{"formula": "BaO6SrW2", "sg": "Fm-3m", "xc": "DFT (LDA)", "density of states within about 0.2 eV of the Fermi level [states/eV per atom]": 0.314}
{"formula": "As6Ga3In4P", "sg": "R3m", "case": "uniaxial strain ε = -0.5% along [0001]", "xc": "DFT-PBEsol", "energy relative to the unstrained cell [meV/atom]": 0.206, "uniaxial stress, positive in tension [GPa]": -0.521}
{"formula": "InO6Sr2V", "sg": "Fm-3m", "case": "sheared by +2.25% between the [110] and [001] axes", "xc": "PW91", "remark": "doubtful", "mean electron effective mass [m_e]": 2.08}
{"formula": "Si9Ge3N16", "sg": "P1", "case": "-0.5% biaxial strain in the (100) plane", "xc": "DFT-PBE", "energy relative to the unstrained cell [meV/atom]": 0.749, "mean in-plane stress, positive in tension [GPa]": -2.167}
{"formula": "KSrZrNbO6", "sg": "P4/nmm", "case": "+1.5% biaxial strain in the (001) plane", "xc": "DFT-PBEsol", "energy relative to the unstrained cell [meV/atom]": 7.136, "mean in-plane stress, positive in tension [GPa]": 5.710}
{"formula": "anatase O2Ti", "case": "+2.4% biaxial strain in (001), no Poisson relaxation", "xc": "GW (G₀W₀@PBEsol)", "calculated smallest direct gap [eV]": 3.743, "lab value": "unstrained O2Ti (anatase, I41/amd): smallest direct gap = 3.5 eV"}
{"formula": "NbO5Ta", "sg": "I4mm", "xc": "PET-OMAD-S+D3(BJ) (machine-learned potential)", "volume [Å³/atom]": 19}
{"formula": "CNa2SSr2", "sg": "P-6", "case": "uniaxial strain ε = +3% along [0001]", "xc": "optB88-vdW", "remark": "doubtful: the gap is so narrow that the bands may be crossed or inverted", "calculated smallest direct gap [eV]": 0.125}
{"formula": "In", "sg": "P6/mmm", "xc": "PBEsol+D3(BJ)", "volume [Å³/atom]": 25, "lab value": "In (I4/mmm): volume = 25.49 Å³/atom (diffraction)"}
{"formula": "Hf2Mo3N6W", "sg": "P3m1", "xc": "WC", "density of states within about 0.4 eV of the Fermi level [states/eV per atom]": 0.404}
{"formula": "BaCaO6SnTi", "sg": "I-4", "xc": "DFT-PBEsol", "calculated smallest direct gap [eV]": 2.943}
{"formula": "1T-Se2Ta", "sg": "P-3m1", "case": "under biaxial strain of -1% in the (0001) plane", "xc": "r²SCAN+rVV10", "volume [Å³/atom]": 22, "lab value": "unstrained Se2Ta (P63/mmc): volume = 21.67 Å³/atom (diffraction)"}
{"formula": "FeMnO6Y2", "sg": "P-6m2", "case": "at 4 gigapascals", "xc": "DFT-PBEsol", "remark": "not the ground state", "volume [Å³/atom]": 12}
{"formula": "h-BN", "sg": "P6_3/mmc", "case": "+2.4% biaxial strain in (0001), no Poisson relaxation", "xc": "r²SCAN+rVV10", "energy relative to the unstrained cell [meV/atom]": 33.37, "mean in-plane stress, positive in tension [GPa]": 24.24}
{"formula": "Ag5Br4F", "sg": "I4/mmm", "case": "at 3 gigapascals", "xc": "PET-MAD-S 1.6 (machine-learned potential)", "volume [Å³/atom]": 22}
{"formula": "CoLa2PdSi4", "sg": "Amm2", "case": "at 16 gigapascals", "xc": "DFT-PBEsol", "longest distance from Pd to its first shell of neighbours [Å]": 2.406, "change in volume [%]": -11.00}